Computed values

PBE gives orthorhombic RuV3O8 (Cmmm) (uniaxial strain ∥ [001]: -1.5%, transverse dimensions constant) (remark: doubtful) a magnetic moment of 0.06 Bohr magnetons per atom.
r2SCAN gives La4CoZnO8 (Cmmm) a max. atomic spin moment m_s of 2.560 Bohr magnetons.
PBEsol predicts that MgCo3O4 (P2/m) (-3.6% uniaxial strain along [010], other dimensions held) has a DOS within ~0.4 eV of E_F of 0.669 states/eV per atom, a max. atomic spin moment m_s of 2.324 Bohr magnetons, a strain energy of 11.12 meV per atom and a uniaxial normal stress (compression negative) of -11.77 GPa.
PBEsol predicts that Hg6SSe2Te3 (P3m1) (remark: doubtful) has a volume of 31.2 Å³ per atom.
HSE06@PBE gives monoclinic GeC5Si2 (Cm) a calculated energy gap of 2.05 eV.
r²SCAN+D3(BJ)-ATM predicts that beta-H2CdO2 (uniaxial strain ∥ [0001]: -1.5%, transverse dimensions constant) has an ε_s of 7.6.
PW91 gives TaWMoRu (F-43m) (+3% biaxial strain in the (001) plane) a DOS within ~0.2 eV of E_F of 0.843 states/eV per atom and a mean Fermi speed of 3.564 10⁵ m/s.
MACE-MPA-0 (machine-learned potential) gives an atomically thin sheet of BiSbSeTe2 (remark: without LO-TO splitting) an ω_max(Γ) of 188 1/cm.
In experiments on SnO2 (P42/mnm), the formation enthalpy is -577.6 kJ/mol (298 K). MACE-MPA-0 (machine-learned potential) predicts that SnO2 (C2) has a formation energy from the elements of -1.45 eV/atom.
rev-vdW-DF2 gives SnGe3SSe3 (Pm) a shortest Ge–neighbor distance in the first coordination shell of 2.413 Å and a d_max from Ge to its first coordination shell of 2.641 Å.
r2SCAN gives Ga3As2Sb (Cm) a lattice parameter a of 13.63 Å, a lattice constant b of 4.123 Å, a c-axis lattice parameter of 11.63 Å, a crystal density of 5.391 g/cm^3, a ⟨d_NN⟩ of 2.486 Å and a lattice angle β of the conventional cell of 115.1 °.
As measured, MgGeN2 (Pna21) has a band gap of 4.28 eV (film, optical transmittance). HSE03 gives trigonal MgGeN2 (P3m1) (+1% biaxial strain parallel to (0001)) a calculated minimum direct band gap of 0.885 eV.